r2SCAN+rVV10 run on AgCm₂Cl₈ [C2/m, No. 12] finished: volume = 24 Å³/atom
r2SCAN run on Ga₃Ti₅Sc [P6₃/mcm, No. 193] finished: volume = 17 Å³/atom
r2SCAN run on GaHfCo₂ [P4/mmm, No. 123] finished: volume = 14 Å³/atom
r2SCAN run on antimony sulfate [R3̄, No. 148] finished: volume = 16 Å³/atom; vs observed: Sb2(SO4)3 (P21/c): volume 12.96 Å³/atom (diffraction)
r2SCAN run on Al₃Cu₂Fe₂ [Cmmm, No. 65] finished: volume = 13 Å³/atom
r2SCAN+U run on MoK₃O₄ [Pmn2₁, No. 31] finished: volume = 21 Å³/atom
r2SCAN run on Ba2Mn3Bi2O2 [I4/mmm] finished: volume = 23 Å³/atom
r2SCAN run on Fe₆CN₂ [C2/m, No. 12] finished: volume = 10 Å³/atom
r2SCAN+U+rVV10 run on CrRb₂Cl₅ [P4/mmm, No. 123] finished: volume = 29 Å³/atom
r2SCAN run on Pt₅RhNi₂ [Pbam, No. 55] finished: volume = 14 Å³/atom
r2SCAN run on TiScLa₂S₆ [P2₁/c, No. 14] finished: volume = 22 Å³/atom
r2SCAN run on Fe14CoIr [Cmmm] finished: volume = 12 Å³/atom
r2SCAN run on AgCaSrGe [F4̄3m, No. 216] finished: volume = 26 Å³/atom
r2SCAN+rVV10 run on TaAuCs₂Se₄ [Fddd, No. 70] finished: volume = 34 Å³/atom
r2SCAN run on Zr2CoRh [Pmn21] finished: volume = 17 Å³/atom
r2SCAN run on ScNaSeS [R3m, No. 160] finished: volume = 22 Å³/atom
r2SCAN run on Zr₂MgSc₈ [C2/m, No. 12] finished: volume = 24 Å³/atom
r2SCAN run on IrCoYB₂ [I4̄m2, No. 119] finished: volume = 13 Å³/atom
r2SCAN+rVV10 run on AgBaSe₂ [P4/mmm, No. 123] finished: volume = 29 Å³/atom
r2SCAN run on SnBeNa₂As₂ [P3m1, No. 156] finished: volume = 23 Å³/atom
r2SCAN run on La3ZnIn2 [P-3m1] finished: volume = 30 Å³/atom
r2SCAN run on AuCu₂Rh [I4/mmm, No. 139] finished: volume = 14 Å³/atom
r2SCAN+U+rVV10 run on VCs₂Br₅ [I4mm, No. 107] finished: volume = 38 Å³/atom
r2SCAN run on Ni₉ScSb₂ [P4/mmm, No. 123] finished: volume = 12 Å³/atom
r2SCAN+rVV10 run on C₁₆H₁₄Cl₃N₃O [P1̄, No. 2] finished: volume = 10 Å³/atom
r2SCAN run on Rh3Pt [Pm-3m] finished: volume = 14 Å³/atom
r2SCAN run on AgPt₆Rh [P4/mmm, No. 123] finished: volume = 15 Å³/atom
r2SCAN run on KUSiO5(OH) [P21] finished: volume = 15 Å³/atom
r2SCAN run on PtRhSc₂ [P4/mmm, No. 123] finished: volume = 17 Å³/atom
r2SCAN+rVV10 run on CdSrRbBr₅ [C2/c, No. 15] finished: volume = 38 Å³/atom
r2SCAN run on BYNO [C2/m, No. 12] finished: volume = 15 Å³/atom; vs observed: Ba2YNbO6 (Fm-3m): volume 14.99 Å³/atom (diffraction)
r2SCAN run on NiReNaP₂ [I4̄m2, No. 119] finished: volume = 17 Å³/atom